Computed values

We ran r2SCAN+rVV10 on tetragonal NiPtZr₂Ge₂ (space group No. 115) (in the Ti₂PtNiGe₂ lattice) and found that its computed minimum direct band gap is 0.932 eV. We ran PBE0@PBE on orthorhombic Si₂GeO₆ (space group No. 21) (+1.5% isotropic strain within the (100) plane) and found that its computed minimum direct band gap is 7.007 eV. We ran DFT (PBEsol) on orthorhombic NaSi₂N₃ (space group No. 36) (sheared by +2.25% between the [100] and [001] axes) and found that its computed minimum direct band gap is 4.320 eV. When C (space group Fd-3m) (-2% biaxial strain in the (001) plane) is calculated with GW (G₀W₀@PBE), the computed minimum direct band gap is 7.306 eV. In experiments on unstrained C (diamond, Fd-3m), the smallest direct gap is 7.2 eV (298 K). When monoclinic InTlCaN₂ (space group No. 8) is calculated with HSE06@PBE (remark: doubtful: the step to a band edge, which was taken from another method's bands, may not hold here), the computed minimum direct band gap is 1.118 eV. We ran PBE0@PBE on rock-salt KCl (space group Fm-3m) (-3.6% biaxial strain in the (001) plane, other dimensions held) and found that its computed minimum direct band gap is 7.345 eV. Experiment gives unstrained KCl (Fm-3m) an optical gap of 7.8 eV (lowest absorption peak). When Na2PbO2 (space group C2/c) (on the lattice of Ag2PbO2) is calculated with revPBE, the computed minimum direct band gap is 1.929 eV. We ran DFT-LDA on cubic Ge₃N₄ (germanium nitride) (space group No. 220) and found that its computed minimum direct band gap is 1.946 eV. We ran revPBE+D3 on α-magnesium chloride (space group No. 166) and found that its computed minimum direct band gap is 5.605 eV. In the lab, it shows a band gap of 9.2 eV. We ran DFT (PBE) on monoclinic SnGe₃Si₂N₈ (space group No. 6) and found that its computed minimum direct band gap is 2.232 eV. When a 2D slab of BiTeCl (bismuth tellurochloride) is calculated with HSE06+D3(BJ), the computed minimum direct band gap is 2.525 eV. When rhombohedral Ca₂SeTe (space group No. 166) (-2% isotropic strain within the (101̄0) plane) is calculated with DFT (PBE), the computed minimum direct band gap is 2.296 eV. We ran PW91 on trigonal CuLi₂Cl₃ (space group No. 164) and found that its computed minimum direct band gap is 2.583 eV. When a 2D slab of AgBr (silver bromide) is calculated with PBEsol+D3(BJ), the computed minimum direct band gap is 1.956 eV. We ran rSCAN on a 2D slab of SnO (tin monoxide) (+2% in-plane uniaxial strain perpendicular to the shortest lattice vector) (remark: doubtful: it relaxed to a cell whose proportions differ from the given one's by over 8%) and found that its computed minimum direct band gap is 3.048 eV. When rhombohedral AlIn₃O₆ (space group No. 146) (-1.2% isotropic strain within the (0001) plane) is calculated with WC, the computed minimum direct band gap is 1.619 eV. When cubic GeTe (space group Fm-3m) is calculated with GW (G₀W₀@PBEsol), the computed minimum direct band gap is 0.146 eV. We ran GW (G₀W₀@PBE) on NaLiTa2O6 (space group Cmmm) and found that its computed minimum direct band gap is 3.990 eV. We ran DFT (PBEsol) on monoclinic GaIn₅N₆ (space group No. 8) (uniaxial [001] strain of -0.8%) (remark: doubtful: the gap is so narrow that the bands may be crossed or inverted) and found that its computed minimum direct band gap is 0.141 eV. We ran DFT (PBE) on BiSeCl (space group Pnma) (+1.12% shear strain between [010] and [001]) and found that its computed minimum direct band gap is 1.669 eV. When Ge4SSe2Te (space group Pm) (-2% biaxial strain in the (001) plane) is calculated with r2SCAN meta-GGA, the computed minimum direct band gap is 0.738 eV. We ran HSE06@PBE on 2H-AuAlO2 (space group P63/mmc) (+1% biaxial strain in the (0001) plane, other dimensions held) and found that its computed minimum direct band gap is 2.521 eV. When hexagonal ZnMg₂O₃ (space group No. 186) is calculated with HSE06@PBE, the computed minimum direct band gap is 4.032 eV. When trigonal GaInN₂ (space group No. 156) (+1.5% (101̄0) biaxial strain, out-of-plane dimension fixed) is calculated with DFT (PBEsol) (remark: doubtful: the gap is so narrow that the bands may be crossed or inverted), the computed minimum direct band gap is 0.108 eV. In the lab, In0.5Ga0.5N (alloy, wurtzite, P63mc) shows a band gap of 1.75 eV (film, 295 K, optical absorption). When orthorhombic GaAlIn₆S₈ (space group No. 38) (+2.4% isotropic strain within the (010) plane) is calculated with DFT (PBEsol), the computed minimum direct band gap is 0.789 eV. We ran HSE06@PBE on rhombohedral Ta₂LiKO₆ (space group No. 146) (uniaxial [0001] strain of +3%) and found that its computed minimum direct band gap is 4.650 eV. We ran HSE06@PBE on K2NiF4-type HfSr₂O₄ and found that its computed minimum direct band gap is 5.662 eV. When trigonal C₃Si (space group No. 156) (sheared by +2.4% between the [0001] and [11̄00] axes) is calculated with HSE06@PBE, the computed minimum direct band gap is 4.641 eV. When GaAlN2 (space group P3m1) is calculated with HSE06@PBE, the computed minimum direct band gap is 3.544 eV. When Sr2AlTaO6 (space group P4/mmm) (+0.5% uniaxial strain along [100]) is calculated with DFT (PBEsol), the computed minimum direct band gap is 1.698 eV. We ran HSE06 hybrid DFT on ScAl3O6 (space group Cm) and found that its computed minimum direct band gap is 6.241 eV. When trigonal CdMgSSe (space group No. 156) (-2.4% (101̄0) biaxial strain, out-of-plane dimension fixed) is calculated with r2SCAN meta-GGA, the computed minimum direct band gap is 2.070 eV.